Simulation summary

[r2SCAN] MgCePd2P2 in P-3m1, cell parameters taken from MgCeNi2P2: average nearest-neighbor distance = 2.456 Å, mean distance between the palladium site and the 3 closest atoms = 2.338 Å
[r2SCAN] AgCu in P4/mmm, under uniaxial strain of -2% in the [100] direction (remark: doubtful: the k-mesh, or the interpolation on it, may be too coarse): density of states within about 0.2 eV of the Fermi energy = 0.275 states/eV per atom
[vdW-DF2] TiSn2PtS8 in Cm (remark: doubtful: it includes the strain energy of another functional's geometry): ΔEf = -0.6 eV/atom
[LDA] LuGaO3 in Imma (remark: doubtful): direction-averaged hole mass mh (harmonic mean) = 1.327 m₀
[DSH] CHN in I4mm: computed minimum direct band gap = 11.65 eV
[BEEF-vdW] In4SnSe4 in Pa-3: average volume per atom = 32 Å3/atom
[BEEF-vdW] SnGeSi4N8 in I-4: shear sound speed (polycrystalline) = 5.054 km/s, θD from the mean sound velocity = 755.2 K
[r2SCAN] CuInSn6 in R-3 (remark: doubtful: it relaxed to a cell whose proportions differ from the given one's by over 8%): density of states within about 0.2 eV of the Fermi energy = 0.458 states/eV per atom
[PBEsol] baddeleyite TiO2: computed energy band gap = 2.2 eV [measured: TiO2 (phase not stated): band gap = 3.05 eV (above 800 K)]
[PBEsol] Ti2Ru3IrCo2 in Pmm2: magnetization M = 0.0 μB per atom
[HSE06] Sc5Ga3N8 in Cmm2: average volume per atom = 11 Å3/atom
[SevenNet-0 (machine-learned potential)] MgLiCuSnSTe3 in P1: bulk modulus B = 34 GPa
[r2SCAN] InSb in Pmna: average volume per atom = 28 Å3/atom [measured: InSb (F-43m): volume = 33.98 Å³/atom (diffraction)]
[PBEsol] CaNiF6 in R-3 (remark: doubtful: two programs disagree under PBEsol): Poisson's ratio νH in the Hill approximation = 0.217
[rMS-RPBEl] MnFe4Co2Ni in I4/mmm: density of states within about 0.2 eV of the Fermi energy = 0.689 states/eV per atom, spin polarization near the Fermi level = -35.93 %, largest local magnetic moment (spin contribution) = 2.761 μ_B
[HSE06] MgNbCu2 in Fm-3m: elastic stiffness constant C44 = 86.88 GPa, Poisson's ratio νH in the Hill approximation = 0.294, longitudinal acoustic velocity (polycrystalline average) = 5.502 km/s, shear sound speed (polycrystalline) = 2.970 km/s, θD from the mean sound velocity = 400.9 K
[BLYP+D3] Mg2SnZnO4 in P2/m, pressurized to 8 GPa (remark: doubtful): CBM effective mass = 0.49 m₀
[vdW-DF2] Ba2Al2O5 in P4/mmm: direction-averaged hole mass mh (harmonic mean) = 1.129 m₀
[BEEF-vdW] LiAc2OsSe6 in Fm-3m (remark: without LO-TO splitting): highest phonon wavenumber at q = 0 (without LO–TO splitting) = 254 cm⁻¹
[PBEsol] La2Pd2Ag in Cmmm: ΔEf = -0.6 eV/atom
[revTPSS] SnCd2S2Se in I4mm, +1.5% biaxial strain in the (110) plane: density of states within about 0.2 eV of the Fermi energy = 0.144 states/eV per atom
[HSE06] V4Cd5O12 in C2/c: largest local magnetic moment (spin contribution) = 1.669 μ_B
[HSE06+D3(BJ)] TaNbSe in P4mm, P4mm-type order, 27% pairs of dissimilar atoms (remark: doubtful: it includes the strain energy of another functional's geometry): energy measured from that of the P4mm ordering with an unlike-pair fraction of 54% = 2.937 meV atom⁻¹
[PBEsol] Ca4HgSe5 in R-3m: CBM effective mass = 0.63 m₀